Simulation summary

## ordered HgS0.25Se0.5Te0.25 (P3m1, no. 156)
PBE+D3(BJ) results
volume per atom: 30.0 Å^3/atom

## AlO3Sc (Pnma, no. 62)
r2SCAN results
volume per atom: 10.5 Å^3/atom
measured: volume 9.30 Å³/atom (293 K, diffraction)